First-principles data

Task: estimate the DFT (PBE) result for BaMn<sub>2</sub>P<sub>2</sub> (space group #139).
Answer: spin contribution to the Mn magnetic moment 2.87 μB
In the lab, BaMn2P2 (I4/mmm) shows an ordered moment of 4.2 μB (for Mn, give or take 0.1, at a low temperature).